Computed values

Formula, Space group, experimental value, Method, Average volume per atom [Å³ per atom]
Ca2InRu, #12, -, r²SCAN, 26.1
CaFe8In4O24V2, #164, -, r2SCANh, 11.9
InSi, #36, -, r²SCAN, 23.9
ZnFeAl2Te6, P1, -, r2SCAN+rVV10, 29.7
Mg3MoN4, C2, -, r²SCAN, 10.3
N3Zn5, #164, -, r²SCAN, 13.6
Al3Pt2V, #11, -, r²SCAN, 15.2
BaYZrPdAu, Cmcm, -, r²SCAN, 31.3
As2InRu, #127, -, r2SCAN+rVV10, 18.2
HfSnTe3, #62, -, r²SCAN, 34.5
BiO4P, #15, BiO4P (P21/m): volume 13.44 Å³/atom (diffraction), r²SCAN, 10.1
Ti4CrFeC4H2, #99, -, r²SCAN, 9.6
Ti10TaW2MoN14, P1, -, r²SCAN, 9.7
BPdZr, #63, -, r²SCAN, 13.7
Si3Ti7, #186, -, r²SCAN, 16.1
Au2TaF3, C2/m, -, r²SCAN, 16.0
CaHfO, Cm, -, r²SCAN, 16.7
Co2IrV, #123, -, r²SCAN, 12.0
Sr5Mo3O12, P21/c, -, r²SCAN, 13.6
PO2, Pmn21, -, r2SCAN+rVV10, 12.4
LiHfPtAl, F-43m, -, r²SCAN, 16.1
W3Se5S5, P21, -, r2SCAN+rVV10, 22.7
Tl2Sb4S, R-3m, -, r2SCAN+rVV10, 30.5
HfSi3, #63, -, r²SCAN, 17.3